Calculated properties

Crystal & Symmetry & Case & Theory & Result & measured \\
\hline
Cu2AlGaTe4 & No. 7 & 2/2 superlattice & HSE06 & theoretical Eg 1.53 eV & Cu2AlGaTe4 (alloy, I-42d): band gap = 1.42 eV (nanostructure) \\
HfTiCu3 & P4mm & 1 + 1 superlattice & vdW-DF2 & magnetic moment per atom 0.03 μ_B/atom & - \\
CsRbCd2SbBi & Pma2 & 2 + 2 superlattice & r2SCAN & average volume per atom 36.9 Å³ per atom & - \\
ordered Ta0.5Nb0.5Co2 & No. 51 & 2/2 superlattice & SevenNet-0 (machine-learned potential) & E_f -0.22 eV per atom & - \\
AuAlSn & No. 131 & 1/1 superlattice & r2SCAN & Debye temperature ΘD from the average sound velocity 174.5 K & - \\
LaAu4Ag & No. 216 & - & LDA & theoretical Eg 0.00 eV & - \\
CaLaTeSe & P4mm & 2 + 2 superlattice & PET-OMAD-S (machine-learned potential) & K0 52 GPa & - \\
GeScBiS2Te2 & Imm2 & 1 + 1 superlattice & PET-MAD-S 1.6 (machine-learned potential) & maximum phonon frequency at Γ (simulation cell) 317.0 cm^-1 & - \\